Computed values

HSE06+D3 gives AsBiGa2 in I-42d (remark: without spin-orbit coupling) a theoretical band gap of 0.15 eV.
DFT (r2SCAN) predicts that YS2 in P21/c has a theoretical band gap of 0.71 eV.
Experiment gives CdSe4Zn3 (alloy, F-43m) a band gap of 2.46 eV (film, 15 K, photoluminescence). an optimally tuned hybrid with spin-orbit coupling predicts that CdSe4Zn3 in P-43m has a theoretical band gap of 2.53 eV.
As measured, MgO4W (P2/c) has a band gap of 4.06 eV (wolframite, monoclinic). r2SCAN0 gives huanzalaite (MgO4W) a theoretical band gap of 6.08 eV.
DD-RSH-CAM with spin-orbit coupling gives Ag2In2S5Zn in C2221 a theoretical band gap of 2.22 eV.
hybrid DFT (HSE06) predicts that Mg3Na2S6Sn in C2/m has a theoretical band gap of 2.45 eV.
hybrid DFT (HSE06) predicts that Ca7ZnV8O16 in C2/m has a theoretical band gap of 2.50 eV.
When N3SbZn2 (alloy, P63mc) is measured, the band gap is 1.55 eV (film, 4.25 K, near-band-edge photoluminescence). hybrid DFT (HSE06) predicts that wurtzite-derived N3SbZn2 has a theoretical band gap of 1.61 eV.